Q: What does G0W0+BSE give for zinc-blende BeS in F-43m (-1% biaxial strain in the (110) plane)?
A: The refractive index n at 589 nm with electron-hole interaction is 2.466.

Task: estimate the G0W0+BSE result for MgZnS2 in Pmc21.
Answer: refractive index n at 589 nm with electron-hole interaction 2.235

Task: estimate the HSE06+BSE result for α-Ga2O3 in R-3c, #167.
Answer: refractive index n at 589 nm with electron-hole interaction 2.006
As measured, Ga2O3 (R-3c) has a refractive index of 2.01 (film, 269 nm, at 633 nm, spectroscopic ellipsometry).

Q: What does HSE06+BSE give for tetragonal HfGeO4 in I41/amd, #141?
A: The refractive index n at 589 nm with electron-hole interaction is 2.058.

Q: What does HSE06+BSE give for tetragonal Ba2CaSiO5 in P-42m, #111?
A: The refractive index n at 589 nm with electron-hole interaction is 1.900.

Q: What does HSE06+BSE give for monoclinic Ga2Si2O7 in C2/m, #12?
A: The refractive index n at 589 nm with electron-hole interaction is 1.874.

Q: What does HSE06+BSE give for BaAcGaO4 in I4mm?
A: The refractive index n at 589 nm with electron-hole interaction is 2.209.

Q: What does G0W0+BSE give for tetragonal MgTe in P42/mnm, #136?
A: The refractive index n at 589 nm with electron-hole interaction is 2.390.

Q: What does HSE06+BSE give for cubic CaSiO3 perovskite in Pm-3m, #221?
A: The refractive index n at 589 nm with electron-hole interaction is 1.927.
Experiment gives CaSiO3 (wollastonite, P-1) a refractive index of 1.61 (at 589 nm, anisotropic crystal).

Q: What does G0W0+BSE give for thortveitite-type In2Si2O7 (-1.6% uniaxial strain along [010])?
A: The refractive index n at 589 nm with electron-hole interaction is 1.843.

Task: estimate the HSE06+BSE result for ferroelectric orthorhombic HfO2 (-2% biaxial strain in the (100) plane).
Answer: refractive index n at 589 nm with electron-hole interaction 2.249
In experiments on unstrained HfO2 (phase not stated), the refractive index is 2.08 (at 480 nm).

Q: What does HSE06+BSE give for ZrO2 in P42/nmc (+4.5% shear strain between [100] and [001])?
A: The refractive index n at 589 nm with electron-hole interaction is 2.333.
When ZrO2 (tetragonal, P42/nmc) is measured, the refractive index is 2.05 (film, visible region, approximate).